1. TiAl(001) surface in C2/m, monoclinic, 17.3 Å thick film: PET-MAD-S 1.6 (machine-learned potential) surface energy per unit area 2.65 J m⁻²
2. Ba3Pb2Ge7 in C2/m, monoclinic: DFT-PBE (remark: doubtful) density of states within about 0.4 eV of the Fermi energy 0.491 states/eV per atom
3. B4Sb3P in P-43m, cubic: DFT-PBEsol (remark: doubtful) total (electronic + ionic) dielectric constant 12.2
4. rocksalt MnO(001) surface, 4.3 Å thick film: vdW-DF-C09 (remark: not the ground state) net magnetization 2.38 μB per atom
5. Bi2TiWO8 in C2, monoclinic, nitrogen-on-oxygen substitution (N_{O}) (site 4 of 4), 12.5% N-doped: vdW-DF total spin magnetic moment of the cell 1 μ_B, maximum local spin moment 0.770 μ_B
6. GaNbO4(110) surface in C2/m, monoclinic, 10.8 Å thick film: DFT-PBEsol calculated energy band gap 3.38 eV
7. Cu2Al3 in P-3m1, trigonal: SevenNet-l3i5 (machine-learned potential) ΔH_f -0.18 eV per atom
8. CrWN2 in Pmm2, orthorhombic, tantalum-on-tungsten substitution (Ta_{W}), 12.5% Ta-doped: DFT-PBE density of states within about 0.4 eV of the Fermi energy 0.615 states/eV per atom
9. body-centered tetragonal Sn in I4/mmm, tetragonal: DFT-PBEsol V/N 26.3 Å³/atom; vs measured: volume = 29.51 Å³/atom (diffraction)
10. Se in C2, monoclinic, substitutional bismuth atom (Bi_{Se}) (site 1 of 2), 8.33% Bi doping, +2% biaxial strain in the (11-20) plane: DFT-PBEsol lattice constant a 7.171 Å, b-axis lattice constant 3.946 Å, c-axis length 5.239 Å, mean dopant-site bond length (CN = 2) 2.771 Å, lattice volume change on a per-atom basis -0.055 %
11. Ta2SiGe in Pmm2: DFT (LDA) density of states within about 0.4 eV of the Fermi energy 0.405 states/eV per atom
12. Zr2OsCu(110) surface in P4/mmm, tetragonal, 9.2 Å thick film: DFT-PBE workfunction 3.96 eV
13. Hf3ZrO8 in P-4m2, tetragonal, silicon-on-hafnium substitution (Si_{Hf}) (site 2 of 2), 16.7% Si-doped: HSE06@PBE calculated largest eigenvalue gap in the neighborhood of the Fermi level 6.475 eV, calculated HOMO-LUMO energy gap ΔE_HL 6.475 eV
14. Fe2As in P4/nmm, (001) surface, 17.3 Å film: DFT (r2SCAN) net magnetization 1.65 μB per atom
15. Ag2GaAlO4(11-20) surface in P-3m1, trigonal, 6.0 Å thick film: DFT-PBE surface energy per unit area 0.77 J m⁻²
16. Sr3HfTaNbO9 in Amm2, orthorhombic: DFT-PBEsol (remark: doubtful: the cell and its end members may not have kept one structure) mixing energy relative to Sr3HfNb2O9 and Sr3HfTa2O9 in the Cmmm structure -3.699 meV/atom